At the r2SCAN+rVV10 level, C7H6Cu2I2N2 in P21/c shows a calculated least direct gap of 2.59 eV and a calculated band gap with spin-orbit coupling of 2.53 eV.

At the DFT-HSE06 level, Rb3Li2UCl9 in P-3m1 shows a calculated least direct gap of 3.30 eV.

At the GW (G0W0 from r2SCAN) level, Ca2Bi2O7 in Imma shows a calculated least direct gap of 2.16 eV, a quasiparticle weight at valence top of 0.73, a quasiparticle weight at conduction bottom of 0.78, a calculated band gap with spin-orbit coupling of 2.18 eV and a calculated least direct gap with spin-orbit coupling of 2.18 eV.

According to DFT-HSE06, cubic perovskite CsEuCl3 has a calculated least direct gap of 2.93 eV. In the lab, CsEuCl3 (P4/mbm) shows an optical gap of 2.91 eV (powder, diffuse reflectance).

At the r2SCAN+U+rVV10 level, NaWF6 in P-1 shows a calculated least direct gap of 2.22 eV and a calculated band gap with spin-orbit coupling of 2.14 eV.

According to DFT-HSE06, Cs2Cd2Se2S in C2/m has a calculated least direct gap of 2.37 eV and a calculated band gap with spin-orbit coupling of 2.34 eV.

At the DFT-HSE06 level, Ra3Am2MoO9 in P-3m1 shows a calculated least direct gap of 0.56 eV.

At the DFT-HSE06 level, Bi2OS2 in Cmc21 shows a calculated least direct gap of 2.18 eV, a calculated band gap with spin-orbit coupling of 1.29 eV and a calculated least direct gap with spin-orbit coupling of 1.59 eV. Experimentally, Bi2OS2 (P4/nmm) has an optical gap of 0.99 eV (from a Tauc plot that assumes a direct transition, at an unstated temperature, by diffuse reflectance, on a powder).

At the r2SCAN+rVV10 level, NaBaYCl6 in P-31c shows a calculated least direct gap of 5.80 eV.

According to DFT-HSE06, C5H5NICl in P-1 has a calculated least direct gap of 2.47 eV, a calculated band gap with spin-orbit coupling of 2.25 eV and a calculated least direct gap with spin-orbit coupling of 2.25 eV.

At the DFT-HSE06 level, Rb2CeU2Se6 in C2/m shows a calculated least direct gap of 0.83 eV.

At the DFT-HSE06 level, LiCe2I6 in P-1 shows a calculated least direct gap of 0.95 eV.

At the DFT-HSE06 level, CuMg2GaSe4 in I-42m shows a calculated least direct gap of 2.21 eV and a calculated band gap with spin-orbit coupling of 2.19 eV.

At the r2SCAN+rVV10 level, HgGeS3 in P-1 shows a calculated least direct gap of 2.16 eV and a calculated band gap with spin-orbit coupling of 2.12 eV.

At the r2SCAN+rVV10 level, ZnIn2SnAs4 in I-42m shows a calculated least direct gap of 0.21 eV and a calculated band gap with spin-orbit coupling of 0.11 eV.

According to r2SCAN+rVV10, C4H6Cl4N2Te in P-1 has a calculated least direct gap of 3.55 eV and a calculated band gap with spin-orbit coupling of 3.38 eV.